Calculated properties

| crystal | symmetry | system | expt. | method | remark | result |
|---|---|---|---|---|---|---|
| AlB3As4 | R3m | - | - | TPSS | doubtful: the gap is so narrow that the bands may be crossed or inverted | calculated minimum direct band gap 0.941 eV |
| HfZr2S3Se3 | P3m1 | - | - | HSEsol | - | calculated E<sub>g</sub> 1.25 eV |
| ScZrRuFe | F-43m | - | - | HSE06 | - | near-Fermi-level density of states (DOS, window half-width ≈ 0.2 eV) 0.391 states/eV per atom; average Fermi velocity 7.098 10⁵ m/s |
| ScZnGaIn | Pmmm | - | - | LDA | - | near-Fermi-level density of states (DOS, window half-width ≈ 0.2 eV) 0.305 states/eV per atom; average Fermi velocity 7.798 10⁵ m/s |
| CuCrO<sub>2</sub> (cuprous chromite) | Cmcm | -1.5% [100] uniaxial strain | unstrained CuCrO2 (R-3m): volume 10.91 Å³/atom (diffraction) | optPBE-vdW | - | average volume per atom 11.0 Å³/atom |
| ScBS3 | C2/m | - | - | PBEsol | - | minimum optical phonon frequency ω<sub>min</sub> at the Γ point (imaginary modes negative) 120.7 1/cm |
| Si<sub>3</sub>Ge<sub>2</sub>Sn | I-4m2 | -2.4% [001] uniaxial strain | - | OFR2 | - | elastic strain energy 3.525 meV atom⁻¹; stress along the uniaxial loading direction (positive for tension) -2.354 GPa |
| KMnSe2 | I-4m2 | - | - | PBEsol | without LO-TO splitting | top zone-centre optical mode 262 1/cm |
| CsLuS<sub>2</sub>O<sub>8</sub> | P-3m1 | - | - | PBEsol | doubtful | hole effective mass (harmonic mean over directions) 4.594 m₀ |
| PtPdCu<sub>6</sub> | P4/mmm | in the PtNiCu<sub>6</sub> lattice | - | r2SCAN | - | near-Fermi-level density of states (DOS, window half-width ≈ 0.2 eV) 0.378 states/eV per atom |
| ZnTiO<sub>3</sub> (zinc metatitanate) | P-1 | biaxial ε<sub>∥</sub> = -1%, (001) plane | unstrained ZnTiO3 (ilmenite, R-3): static permittivity 19 (ceramic, microwave, 10 GHz) | PBEsol | - | static k value 14.8 |
| MoNiAl<sub>2</sub> | Fm-3m | biaxial ε<sub>∥</sub> = +1%, (001) plane | - | PBEsol | - | basal-plane ρλ 7.043 10⁻¹⁶ Ω m²; c-axis resistivity–mean free path product 6.955 10⁻¹⁶ Ω m²; half-trace of the in-plane stress tensor (compression negative) 2.016 GPa |
| Sr<sub>4</sub>GeTeI<sub>2</sub> | P2/m | - | - | HSE06 | - | calculated E<sub>g</sub> 0.69 eV |
| Ag<sub>3</sub>TiF<sub>7</sub> | R3m | -1% [11-20] uniaxial strain | - | r²SCAN+rVV10 | - | elastic strain energy 0.227 meV atom⁻¹; stress along the uniaxial loading direction (positive for tension) -0.582 GPa |
| Mg2ZrO4 | C2/m | - | - | LDA | without LO-TO splitting | top zone-centre optical mode 724 1/cm |
| YAu<sub>2</sub>AgGa<sub>2</sub> | P-3m1 | - | - | r2SCAN | - | phonon resistivity ρ<sub>ph</sub> perpendicular to c at T = 300 K 25.68 μΩ-cm; phonon-induced electrical resistivity in the c direction at 300 K 45.24 μΩ-cm; electron-phonon coupling parameter 0.946; conduction-electron mean free path at 300 K 4.183 nm |
| LiYTe<sub>2</sub> | P-3m1 | - | - | PBEsol | - | calculated minimum direct band gap 1.515 eV |
| Hf<sub>2</sub>Ge | I4/mcm | +1% [110] uniaxial strain | - | optB88-vdW | - | near-Fermi-level density of states (DOS, window half-width ≈ 0.2 eV) 0.349 states/eV per atom; elastic strain energy 1.234 meV atom⁻¹; stress along the uniaxial loading direction (positive for tension) 1.977 GPa |
| InSbSnS | R3m | - | - | PET-OMat-S (machine-learned potential) | - | heat of formation -0.19 eV/atom |
| Sr2AuSb | P4/mmm | - | - | HSE06 | doubtful: it includes the strain energy of another functional's geometry | heat of formation -0.90 eV/atom |
| 2H-tin disulfide | P-3m1 | under +0.75% shear between [1-100] and [0001] | - | LDA | - | elastic strain energy 0.041 meV atom⁻¹; shear stress 0.086 GPa |
| TaRh<sub>2</sub> | Cmmm | - | - | r2SCAN | - | unit cell dimension a 3.912 Å; lattice parameter b 11.99 Å; c-axis lattice parameter 3.808 Å; volumetric mass density 14.38 g/cm3; average nearest-neighbor distance ⟨d<sub>NN</sub>⟩ 2.686 Å |
| LiLa<sub>2</sub>AuO<sub>2</sub>Te<sub>2</sub> | P-4m2 | - | - | r2SCAN | - | average volume per atom 21.8 Å³/atom |
| SiN<sub>2</sub> | Pa-3 | -1% [111] uniaxial strain | - | GFN1-xTB (tight binding) | - | elastic strain energy 1.525 meV atom⁻¹; stress along the uniaxial loading direction (positive for tension) -6.356 GPa |
| Zr<sub>2</sub>AuZn | Cmmm | - | - | PET-OMat-S (machine-learned potential) | - | G<sub>VRH</sub> 39.55 GPa; E<sub>VRH</sub> 105.9 GPa; Hill-averaged Poisson ratio 0.339; longitudinal acoustic velocity (polycrystalline average) 4.117 km/s; polycrystalline shear wave velocity 2.032 km/s; Θ<sub>D</sub> (elastic) 253.3 K |
| Pb4CdS3Se2 | I4mm | - | - | PBEsol | - | minimum optical phonon frequency ω<sub>min</sub> at the Γ point (imaginary modes negative) 10.62 1/cm |
| CaPtAl<sub>2</sub> | R3m | in the BaPtAl<sub>2</sub> lattice | - | r2SCAN | - | phonon resistivity ρ<sub>ph</sub> perpendicular to c at T = 300 K 20.91 μΩ-cm; phonon-induced electrical resistivity in the c direction at 300 K 44.84 μΩ-cm; electron-phonon coupling parameter 0.651; conduction-electron mean free path at 300 K 6.680 nm |
| Ti<sub>3</sub>ReAu<sub>2</sub> | P4/mmm | - | - | HSE06 | - | magnetization M 0.13 Bohr magnetons per atom |
| full-Heusler Co<sub>2</sub>FeAl | - | biaxial ε<sub>∥</sub> = -2%, (001) plane | CoFe0.5Al0.5 (Pm-3m): ordered moment 2.68 μB (film, 10 nm, for Fe, 300 K, XMCD sum rules) | LDA | - | near-Fermi-level density of states (DOS, window half-width ≈ 0.2 eV) 0.609 states/eV per atom; average Fermi velocity 3.234 10⁵ m/s; spin polarisation in the vicinity of the Fermi level -27.15 %; maximum atom-resolved spin moment 2.525 μB; elastic strain energy 8.043 meV atom⁻¹; half-trace of the in-plane stress tensor (compression negative) -5.442 GPa |
| Li<sub>2</sub>Tl<sub>2</sub>SSe<sub>3</sub> | C2 | - | - | HSEsol | - | polycrystalline shear wave velocity 1.586 km/s; Θ<sub>D</sub> (elastic) 179.8 K |
| Ba4Te3Se | Pm-3m | - | - | r2SCAN | - | average volume per atom 42.3 Å³/atom |
| Al<sub>2</sub>S<sub>2</sub>Se | C2/m | - | - | HSE06+D3(BJ) | - | heat of formation -1.17 eV/atom |